Measurements on O4TaY (C2/c) at ambient pressure find an optical gap of 5.0 eV (single crystal, absorption edge from Tauc plots of polarized transmittance). O4TaY (space group P-4m2) (under an applied pressure of 3 GPa) was studied in r2SCAN0, where its theoretical lowest direct bandgap equals 5.424 eV.

Measurements on InP (P63mc) find a band gap of 1.42 eV (nanostructure, 300 K, photoluminescence). Within GW (G₀W₀@LDA), wurtzite InP (space group P63mc) (+3.6% uniaxial strain along [0001]) is found to have a theoretical lowest direct bandgap of 0.960 eV.